Simulation summary

GFN1-xTB (tight binding) run on zinc-blende GaN in F-43m, -1.2% biaxial strain in the (110) plane (remark: without LO-TO splitting) finished: highest zone-center phonon frequency = 425 cm⁻¹ [measured: unstrained GaN (F-43m): highest zone-centre phonon = 552 cm⁻¹]